First-principles data

r2SCAN0 run on Eu (space group Im-3m) finished: volume per atom = 49.1 A^3/atom
revTPSS run on calcite-type gallium borate finished: E_f = -2.15 eV atom⁻¹
vdW-DF3-opt2 run on EuGa2Se4 (space group Fddd) finished: unit-cell parameter a = 12.824 Å, b lattice parameter = 21.153 Å, c = 21.315 Å [experiment: a = 12.736, b = 21.336, c = 21.579 Å (diffraction, on the paper's own axes)]
optB86b-vdW run on GdAgGe (space group P6̄2m, No. 189) finished: unit-cell parameter a = 7.164 Å, c = 4.223 Å [experiment: a = 7.154, c = 4.237 Å (single crystal, single-crystal X-ray diffraction)]
r2SCAN+D4 run on beta-cadmium diphosphide finished: static εr = 10.6
PET-OMat (a learned potential that was trained on PBE), at its own relaxed structure and not DFT's run on IrGe (space group Pnma, No. 62) finished: E_f = -0.32 eV atom⁻¹ [experiment: formation enthalpy -66.2 kJ/mol (by direct synthesis calorimetry)]
r2SCANh run on Cu2SnS3 (space group Cc) finished: unit-cell parameter a = 6.639 Å, b lattice parameter = 11.503 Å, c = 6.658 Å, β = 109.56 degrees [experiment: a = 6.65, b = 11.53, c = 6.66 Å (powder, on the paper's own axes)]
BLYP run on alpha-silver gallium oxide (space group R3̄m, No. 166) finished: unit-cell parameter a = 3.078 Å, c = 18.975 Å [experiment: a = 2.989, c = 18.534 Å (3-layer polytype, powder)]
PBE run on bismuth oxyiodate (BiO(IO₃)) (space group Pca2₁, No. 29) finished: volume per atom = 15.6 A^3/atom [experiment: volume 14.96 Å³/atom (296 K, diffraction)]
HSE06 run on paratellurite (tellurium dioxide) finished: E_f = -0.97 eV atom⁻¹ [experiment: formation enthalpy -77.1 kcal/mol, or -1.11 eV/atom (298 K)]
r2SCANh run on CsCl-type thallium iodide (remark: without LO-TO splitting) finished: ω_max(Γ) = 25 1/cm [experiment: zone-centre TO phonon 53 cm⁻¹ (CsCl type, infrared absorption)]
r2SCAN+D3 run on chalcopyrite CuAlS2 (space group I-42d) finished: K0 = 92 GPa [experiment: bulk modulus 99 GPa (300 K, X-ray diffraction under pressure)]
vdW-DF-cx run on szomolnokite (FeSO₄·H₂O) (space group C2/c, No. 15) finished: effective isotropic shear modulus μ = 25.5 GPa, polycrystalline elastic modulus E = 65.7 GPa, polycrystalline Poisson's ratio ν = 0.286, C11 = 130 GPa, C12 = 57.8 GPa, C13 = 33.1 GPa
optB86b-vdW run on cadmium silicon phosphide chalcopyrite finished: E_f = -0.20 eV atom⁻¹ [experiment: formation enthalpy -108.8 kJ/mol]
GLLB-SC run on chalcopyrite ZnSnAs2 (space group I-42d), on the r2SCAN+rVV10 structure finished: calculated minimum direct band gap = 0.27 eV [experiment: band gap 0.7 eV]
r²SCAN run on type-II clathrate Na₃Si₁₇ finished: volume per atom = 19.9 A^3/atom
BEEF-vdW run on B1 holmium nitride finished: E_f = -1.70 eV atom⁻¹ [experiment: formation enthalpy -356 kJ/mol, or -1.84 eV/atom (rock salt)]
vdW-DF3-opt2 run on A15 Cr₃Ga finished: volume per atom = 11.8 A^3/atom [experiment: volume 12.58 Å³/atom (diffraction)]
r2SCAN+rVV10, corrected for spin-orbit coupling run on 2H-tungsten diselenide finished: E_f = -0.59 eV atom⁻¹ [experiment: formation enthalpy -190 kJ/mol (at 298 K)]
r2SCANh run on Ba₄Ga₄SnSe₁₂ (space group P4̄2₁c, No. 114) finished: volume per atom = 29.5 A^3/atom [experiment: volume 28.69 Å³/atom (153 K, diffraction)]
rev-vdW-DF2 run on spinel tricobalt tetrasulfide finished: magnetization M = 0.00 μB per atom
r²SCAN run on orthorhombic barium orthosilicate finished: E_f = -3.27 eV atom⁻¹ [experiment: formation enthalpy -2287.8 kJ/mol (298 K)]
LDA run on alpha-iron tetraphosphide finished: volume per atom = 13.8 A^3/atom [experiment: FeP4 (C2221): volume 14.13 Å³/atom (diffraction)]
RPBE run on Ti2AlN (space group P63/mmc) finished: K0 = 148 GPa [experiment: bulk modulus 169 GPa (powder, synchrotron X-ray diffraction in a diamond anvil cell to about 50 GPa)]